Simulation summary

crystal, space group, method, remark, result, measured
magnesium cadmium mercury sulfide (MgCd2HgS4), "I-42m, no. 121", r2SCAN+D3(BJ), -, lowest photon energy hν with α ≥ 10 μm⁻¹ 2.977 eV; reflectivity at 589 nm 19.78 %; refractive index n (λ = 589 nm) 2.575; extinction coefficient k at 589 nm 0.242; refractive index n (λ = 193 nm) 2.415; extinction coefficient k at 193 nm 1.400, -
W3TaSe5Te3, "P3m1, no. 156", PET-OMat-S (machine-learned potential), doubtful: it includes the strain energy of another functional's geometry, formation energy from the elements -0.23 eV atom⁻¹, -
Ruddlesden-Popper Ba2SnO4, I4/mmm, r2SCAN, -, mean atomic volume 16.5 Å³ per atom, volume = 16.17 Å³/atom (diffraction)
In3BP2As2, "Cmm2, no. 35", HSE06, -, "density ρ 5.199 g/cc; average nearest-neighbour interatomic distance 2.271 angstrom; a 7.949 angstrom; unit cell dimension b 8.050 angstrom; c lattice constant 5.660 angstrom; ⟨dNN⟩ (B site, 4-fold coordination) 2.109 angstrom", -